First-principles data

When Ta substituting for Zr in Ba3Zr2PbO9 in P-3m1 (1 in 6) is calculated with DD-RSH-CAM (remark: doubtful: the run may have ended in a false, metastable or unconverged electronic or spin state), the theoretical widest gap near the Fermi level is 4.123 eV.

When Zn(In) in ordered CuIn0.5Al0.5O2 in Imm2, no. 44 (1 in every 4 substituted) is calculated with DFT (PBEsol), the theoretical widest gap near the Fermi level is 1.086 eV and the theoretical gap between filled and empty levels is 0.000 eV.

We ran DFT (PBEsol) on P(S) (next to 1 Cd and 3 Mg) in ordered Mg0.4Cd0.6S0.6Se0.4 in Cm, no. 8 (1 in every 9 substituted) (remark: doubtful: the moment doesn't fit the electron count, so bands are partly filled on this k-mesh) and found that its theoretical widest gap near the Fermi level is 1.057 eV and its theoretical gap between filled and empty levels is 0.000 eV.

When neutral Nb(i) in Rb3NbSe3Te in R3m, no. 160 (cell size N_atoms = 32) is calculated with r2SCAN meta-GGA, the theoretical widest gap near the Fermi level is 0.694 eV and the theoretical gap between filled and empty levels is 0.376 eV.

We ran HSE06 hybrid DFT on Mg(In) (next to 1 As and 3 Sb) in In2Al4AsSb5 in P1, no. 1 (1 in every 4 substituted) and found that its theoretical widest gap near the Fermi level is 0.796 eV and its theoretical gap between filled and empty levels is 0.000 eV.

When neutral V(In) in Sc3In2AlN6 in P2/m, no. 10 (cell size N_atoms = 24) is calculated with DD-r²SCANH (remark: doubtful: the moment doesn't fit the electron count, so bands are partly filled on this k-mesh), the theoretical widest gap near the Fermi level is 0.962 eV, the theoretical gap between filled and empty levels is 0.000 eV, the net spin moment of the cell is 2.75 μB and the largest spin moment on one atom is 0.525 μB.

We ran DD-RSH-CAM on SrH4N2 in Fddd, no. 70 and found that its theoretical widest gap near the Fermi level is 5.678 eV and its theoretical gap between filled and empty levels is 5.678 eV.

As measured, Ga0.75Al0.25As (alloy, F-43m) has a band gap of 1.81 eV (film, 300 K, direct, reflectivity). When ordered Ga0.75Al0.25As in P21, no. 4 is calculated with HSE06 hybrid DFT, the theoretical widest gap near the Fermi level is 0.279 eV and the theoretical gap between filled and empty levels is 0.279 eV.

In the lab, BeSe (F-43m) shows a band gap of 4.2 eV. When B3 BeSe is calculated with HSE06 hybrid DFT, the theoretical widest gap near the Fermi level is 3.490 eV and the theoretical gap between filled and empty levels is 3.490 eV.

When neutral Nb(i) in Ag3NbSe2Te2 in Cmm2, no. 35 (cell size N_atoms = 32) is calculated with WC, the theoretical widest gap near the Fermi level is 0.232 eV and the theoretical gap between filled and empty levels is 0.232 eV.

When N substituting for P (site 3 of 5) in In6Al2P5As3 in P1 (1 in 10) is calculated with DD-RSH-CAM, the theoretical widest gap near the Fermi level is 0.818 eV and the theoretical gap between filled and empty levels is 0.818 eV.

When Te(Si) in beta-MoSi2 (1 in every 18 substituted) is calculated with HSE06 hybrid DFT, the theoretical widest gap near the Fermi level is 0.214 eV and the theoretical gap between filled and empty levels is 0.000 eV.

When Bi substituting for Cd in Mg2CdZnO4 in I-42m (1 in 8) is calculated with DFT (PBEsol), the theoretical widest gap near the Fermi level is 1.344 eV and the theoretical gap between filled and empty levels is 0.000 eV.

When Mg(Be) in BeCdSe2 in Pmn21, no. 31 (1 in every 8 substituted) is calculated with HSE06 hybrid DFT, the theoretical widest gap near the Fermi level is 2.373 eV and the theoretical gap between filled and empty levels is 2.373 eV.

When argyrodite Li6PO5Br is calculated with AM05, the theoretical widest gap near the Fermi level is 5.458 eV and the theoretical gap between filled and empty levels is 5.458 eV.

We ran DFT-LDA on neutral V(Al) in LiTaCoAl in F-43m, no. 216 (cell size N_atoms = 32) and found that its theoretical widest gap near the Fermi level is 0.534 eV and its theoretical gap between filled and empty levels is 0.000 eV.

When neutral V(C) in KCuC2 in P42/mmc, no. 131 (cell size N_atoms = 32) is calculated with HSE06 hybrid DFT, the theoretical widest gap near the Fermi level is 2.502 eV, the theoretical gap between filled and empty levels is 2.502 eV, the net spin moment of the cell is 2 μB and the largest spin moment on one atom is 0.726 μB.

When neutral V(C) (site 4 of 5) in MgC5P2H16O9Cl2 in P-1, no. 2 (cell size N_atoms = 70) is calculated with DSH, the theoretical widest gap near the Fermi level is 8.963 eV and the theoretical gap between filled and empty levels is 8.963 eV.

As measured, undoped SrCu2O2 (I41/amd) has a band gap of 3.3 eV (298 K). We ran HSE06 hybrid DFT on Se(Cu) in SrCu2O2 in Fddd, no. 70 (1 in every 12 substituted) and found that its theoretical widest gap near the Fermi level is 1.876 eV, its theoretical gap between filled and empty levels is 0.166 eV, its net spin moment of the cell is 1 μB and its largest spin moment on one atom is 0.324 μB.

We ran PBEsol+D3(BJ) on ordered BeSn0.5Si0.5As2 in I-4, no. 82 and found that its theoretical widest gap near the Fermi level is 0.635 eV and its theoretical gap between filled and empty levels is 0.635 eV.

We ran r2SCAN meta-GGA on a neutral Tl vacancy (10-fold site) in Tl3CoCl5 in I4/mcm (36-atom cell) and found that its theoretical widest gap near the Fermi level is 1.679 eV and its theoretical gap between filled and empty levels is 0.000 eV.

We ran r2SCAN meta-GGA on Cs(K) (site 1 of 2) in ordered K2CuP0.5Sb0.5 in Amm2, no. 38 (1 in every 16 substituted) and found that its theoretical widest gap near the Fermi level is 1.295 eV and its theoretical gap between filled and empty levels is 1.295 eV.

We ran HSE06 hybrid DFT on Ag substituting for Au in ScAuSnS2Se in Cmcm (1 in 6) (remark: doubtful: the cells may differ in a second way, such as a distortion that only some of them made, so their differences needn't come from the stated change) and found that its theoretical widest gap near the Fermi level is 1.004 eV and its theoretical gap between filled and empty levels is 1.004 eV.

When neutral Se(Te) (site 2 of 3) in ordered KSbSe0.5Te1.5 in P1, no. 1 (cell size N_atoms = 32) is calculated with r²SCAN+rVV10, the theoretical widest gap near the Fermi level is 1.130 eV and the theoretical gap between filled and empty levels is 1.130 eV.

When Rb2CdGe in Cmcm is calculated with TASK, the theoretical widest gap near the Fermi level is 0.775 eV and the theoretical gap between filled and empty levels is 0.775 eV.

When MgHg2Te3 in Cm, no. 8 is calculated with GW (G0W0@r²SCAN), the theoretical widest gap near the Fermi level is 1.031 eV and the theoretical gap between filled and empty levels is 1.031 eV.

Measurements on CdGeAs2 (I-42d) find a band gap of 0.53 eV. We ran TASK on chalcopyrite CdGeAs2 in I-42d, no. 122 and found that its theoretical widest gap near the Fermi level is 0.519 eV and its theoretical gap between filled and empty levels is 0.519 eV.

When undoped CaSnO3 (R-3) is measured, the band gap is 4.4 eV (powder, optical absorption). When Pt(Ca) in ilmenite-type CaSnO3 (1 in every 6 substituted) is calculated with HISS, the theoretical widest gap near the Fermi level is 3.501 eV, the theoretical gap between filled and empty levels is 3.501 eV, the net spin moment of the cell is 2 μB and the largest spin moment on one atom is 1.448 μB.

When NaYP2O7 in P21, no. 4 is calculated with DD-r²SCANH, the theoretical widest gap near the Fermi level is 9.651 eV and the theoretical gap between filled and empty levels is 9.651 eV.

When neutral Sn(S) (site 1 of 2) in ordered SnS0.5Se1.5 in P3m1, no. 156 (cell size N_atoms = 36) is calculated with HSE06+D3(BJ), the theoretical widest gap near the Fermi level is 0.529 eV and the theoretical gap between filled and empty levels is 0.000 eV.

We ran HSE06 hybrid DFT on S(O) in Sr2ZrMnO6 in Fm-3m, no. 225 (1 in every 24 substituted) (remark: not the ground state) and found that its theoretical widest gap near the Fermi level is 2.471 eV, its theoretical gap between filled and empty levels is 2.471 eV, its net spin moment of the cell is 12 μB and its largest spin moment on one atom is 2.708 μB.

We ran HSE06 hybrid DFT on SrYAgSTe2 in Cmcm, no. 63 and found that its theoretical widest gap near the Fermi level is 1.640 eV and its theoretical gap between filled and empty levels is 1.640 eV.